CrNBr in Cmmm, at 6 GPa by r2SCAN meta-GGA -> net magnetic moment 0.67 μB/atom
K2NiF4-type Sr2VO4, -1.5% biaxial strain parallel to (110) by SCAN -> net magnetic moment 0.14 μB/atom
CoFePt2Ni4 in Pmmm, +0.8% biaxial strain parallel to (001) by DFT-LDA -> net magnetic moment 0.95 μB/atom
TiTaCo8Cu2 in R3m by r2SCAN meta-GGA (remark: doubtful) -> net magnetic moment 0.86 μB/atom
Sr2RuNbO6 in I4/m by DFT (PBEsol) -> net magnetic moment 0.10 μB/atom
Sr2HfMnO6 in P4/mmm, initially P4/mmm by DFT (PBEsol) (remark: not the ground state) -> net magnetic moment 0.30 μB/atom
HfVPtSe6 in P3m1, -1% biaxial strain in the (11-20) plane by PBE+D3(BJ) -> net magnetic moment 0.14 μB/atom
Ni2Cu in I4/mmm by DFT (PBE) -> net magnetic moment 0.30 μB/atom
FePt in Pm-3m by DFT-LDA (remark: not the ground state) -> net magnetic moment 1.65 μB/atom; vs experimental value: FePt (P4/mmm): net moment 1.7 μB/atom
Mn3AlC in Pm-3m, -0.8% [110] uniaxial strain by DFT (PBEsol) -> net magnetic moment 0.79 μB/atom; vs experimental value: Mn3AlC (Pm-3m): net moment 0.72 μB/atom (extrapolated to 0 K, from the saturation magnetisation, on an induction-melted alloy)
Cr2SeTe in Amm2, -0.75% biaxial strain parallel to (100) by DFT-LDA -> net magnetic moment 0.00 μB/atom
Ca5Co2Hg in I4/mcm by DFT (PBE) -> net magnetic moment 0.25 μB/atom
MnAuSb in F-43m, on the lattice of MnPtSb by vdW-DF-cx -> net magnetic moment 1.51 μB/atom
Li2FeP2S6 in P312, +0.5% biaxial strain parallel to (0001) by DFT (PBE) -> net magnetic moment 0.36 μB/atom
SnVS2Se2, two-dimensional (2D) nanosheet, using the SnHfS2Se2 cell parameters by r2SCAN meta-GGA -> net magnetic moment 0.15 μB/atom
VSnS4 in Cmmm, at 2 GPa by AM05 -> net magnetic moment 0.17 μB/atom
AgCrSSe in R3m, at 6 GPa by DFT (PBEsol) -> net magnetic moment 0.75 μB/atom
stannite Cu2MnSnSe4 in I-42m by DFT (PBEsol) -> net magnetic moment 0.59 μB/atom
β-MnO2, -1% biaxial strain parallel to (001) by HSE06 hybrid DFT -> net magnetic moment 0.00 μB/atom
GdCuPb in P63/mmc by DFT (PBE) -> net magnetic moment 2.36 μB/atom
Ni10Ga3Al3 in Pm by DFT (PBE) -> net magnetic moment 0.00 μB/atom
spinel CdCr2Se4 by SCAN -> net magnetic moment 0.86 μB/atom; vs experimental value: saturation moment per atom 0.8543 μB (magnetometry)
VPtSe2Te2 in Pm by DFT (PBE) -> net magnetic moment 0.18 μB/atom
LuFeAl2O6 in R32 by DFT (PBE) (remark: not the ground state) -> net magnetic moment 0.50 μB/atom